Computed values

TaCr2 (Fd-3m), silver substitutional on tantalum, 1/8 substitution by GGA-PBEsol -> substitutional energy 1.94 eV
Hf2NiC (Cmcm), (001) surface, 10.1 Å film by r²SCAN -> specific surface energy 2.65 J m-2
Pb2CdSn2S5(11-20) slab (R-3m), d_slab = 8.1 Å by GGA-PBEsol -> ionization potential 4.54 eV
SrPt2CuGa (I-4m2) by BEEF-vdW -> density of electronic states g(E) within roughly 0.4 eV on either side of the Fermi level 0.412 states/eV per atom
AgCd2InS4 (I-42m), Ti substituting for In, 1 in 5 by HSE (remark: doubtful: it includes the strain energy of another functional's geometry) -> substitutional energy -1.50 eV
SmMnSi(100) slab (P4/nmm), d_slab = 5.9 Å by PBEsol+SOC -> total magnetic moment per atom 2.61 μ_B/atom
VCr4Al, slab cut parallel to the (101) plane, thickness ≈ 8 Å, Fe substituted for the outermost Cr by r²SCAN (remark: doubtful) -> calculated VBM–CBM gap 0.00 eV
Pt4Ni3Sn (I4/mmm) by GGA-PBEsol -> density of electronic states g(E) within roughly 0.2 eV on either side of the Fermi level 1.234 states/eV per atom, spin polarization P close to the Fermi level -54.21 %, modulus of rigidity (Hill average) 77.30 GPa, Young's modulus E in the Hill approximation 208.9 GPa, elastic stiffness c11 322.0 GPa, elastic stiffness c12 186.2 GPa
AuAsTe (P-1), neutral argon at an interstitial site, 30-site supercell, all Δμ = 0 relative to the elemental phases by r²SCAN (remark: doubtful: it includes the strain energy of another functional's geometry) -> ΔE_f 3.19 eV
LuScAg4O8 (I-4) by SevenNet-0 (machine-learned potential) -> shear sound speed (polycrystalline) 2.353 km/s, Debye temperature derived from elastic moduli 344.2 K
H2MnSeO5 (C2/c), neutral manganese vacancy, 36-atom supercell by DD-RSH-CAM (remark: not the ground state) -> calculated electronic gap between occupied and empty levels 4.659 eV, total spin moment per cell 13 Bohr magnetons, maximum spin magnetic moment on a single atom 4.502 Bohr magnetons
KHgTlTe(110) slab (F-43m), d_slab = 5.7 Å by GGA-PBEsol (remark: doubtful: the cells may differ in a second way, such as a distortion that only some of them made, so their differences needn't come from the stated change) -> specific surface energy 0.16 J m-2
Ba2IrO3(100) slab (Immm), d_slab = 7.7 Å by r2SCAN+rVV10 -> density of electronic states g(E) within roughly 0.2 eV on either side of the Fermi level 0.782 states/eV per atom
Ga11GeSe6S6 (P31m), two dopants in close proximity by LDA (remark: doubtful: it includes the strain energy of another functional's geometry) -> energy change ΔE on forming the pair from isolated defects -0.844 eV
Ag2Ga2SSe3 (C2) by PET-OMat-S (machine-learned potential) -> volume per atom 24.8 Å³/atom
HfMo2Ga2 (P4/mbm), (101) surface, 10.6 Å film by optB88-vdW -> density of electronic states g(E) within roughly 0.2 eV on either side of the Fermi level 0.584 states/eV per atom
CsRb4Br5(001) slab (Immm), d_slab = 12.2 Å by LDA (remark: doubtful: it includes the strain energy of another functional's geometry) -> specific surface energy 0.26 J m-2
ZnIn2S4 (R3m), free-standing 2D crystal, number of layers: 2 by rev-vdW-DF2 (remark: doubtful) -> vacuum work function 4.04 eV
Fe3Ni5 (R3m), (11-20) surface, 4.9 Å film by N12 -> vacuum work function 4.03 eV
Ca5ZnPb3 (P63/mcm) by r²SCAN -> volume per atom 29.7 Å³/atom
CdC2O4 (P21/c), Si substituting for C, 25% Si by HSE -> unit-cell edge length a 5.753 Å, b-axis lattice constant 5.846 Å, c lattice constant 6.120 Å, average nearest-neighbor distance at the 2-coordinate dopant site 1.581 Å, relative change in volume per atom 4.165 %
PdS (P-3m1), ε_biaxial = +2%, strain plane (0001) by GGA-PBEsol -> unit-cell edge length a 3.658 Å, c lattice constant 5.535 Å
alpha-Cs3Sb2Cl9 (P-3m1), Hg substituting for Sb, 1 in 4 by HSE -> calculated largest energy gap near the Fermi level 2.315 eV [lab value: undoped Cs3Sb2Cl9 (P-3m1): optical gap 3.09 eV (powder)]
AgGa6 (P4/mmm), tin substitutional on gallium (12-fold site), 1/24 substitution by LDA -> density of electronic states g(E) within roughly 0.4 eV on either side of the Fermi level 0.361 states/eV per atom